1. tetragonal MnPt$_2$Ga (P4/mmm): PBEsol+SOC (remark: not the ground state) net magnetic moment 1.03 μB per atom
2. tetragonal BeCu$_2$SiSe$_4$ (I$\bar{4}$2m): HSE06 hybrid DFT volume 19.9 Å³ per atom
3. monoclinic GaNbO$_4$ (C2/m): DFT-LDA volume 12.2 Å³ per atom [observed: GaNbO4 (C2): volume 12.59 Å³/atom (diffraction)]
4. tetragonal Ba$_2$Cd$_2$As$_2$O (I4/mmm): DFT (PBEsol) density of states within about 0.2 eV of the Fermi level 0.147 states/eV per atom, shear modulus (Hill average) 23.35 GPa, Young's modulus (Hill average) 60.08 GPa, elastic constant C11 90.39 GPa, elastic constant C12 50.15 GPa, elastic constant C13 18.86 GPa
5. Na3ReO4 (I-42m): r2SCAN meta-GGA volume 14.0 Å³ per atom
6. hexagonal ZnRuAs (P$\bar{6}$2m): MACE-MPA-0 (machine-learned potential) lowest optical phonon at the zone centre (negative if imaginary) 41.31 cm⁻¹
7. trigonal ordered Ta$_{0.5}$Nb$_{0.5}$W$_2$ (P$\bar{3}$m1): HSE06 hybrid DFT volume 16.4 Å³ per atom
8. NiAs-type MgSe, under biaxial strain of +3% in the (0001) plane: r2SCAN meta-GGA calculated band gap 2.71 eV [observed: unstrained MgSe (zinc blende, F-43m): band gap 4.05 eV (300 K)]
9. tetragonal CoRh$_3$Sn$_8$ (P422): r2SCAN meta-GGA (remark: without LO-TO splitting) highest zone-center phonon frequency 233 cm⁻¹
10. cubic Ag$_3$PS$_4$ (P$\bar{4}$3m), under biaxial strain of +1.5% in the (111) plane: DFT-LDA energy relative to the unstrained cell 2.614 meV/atom, mean in-plane stress, positive in tension 1.417 GPa
11. A15 Nb$_3$Ge (Pm$\bar{3}$n), +1.5% [110] uniaxial strain, lateral dimensions fixed: r2SCAN meta-GGA (remark: doubtful: the cells may differ in a second way, such as a distortion that only some of them made, so their differences needn't come from the stated change) shortest distance from Ge to its first shell of neighbours 2.881 Å
12. 1T-HfSe$_2$ (P$\bar{3}$m1), at 1 GPa: rev-vdW-DF2 lowest optical phonon at the zone centre (negative if imaginary) 95.83 cm⁻¹, mean lattice thermal conductivity at 300 K 8.215 W/(m K), lattice thermal conductivity across the c axis at 300 K 10.85 W/(m K), lattice thermal conductivity along the c axis at 300 K 2.950 W/(m K), mean lattice thermal conductivity at 300 K with a single isotope of each element 8.320 W/(m K)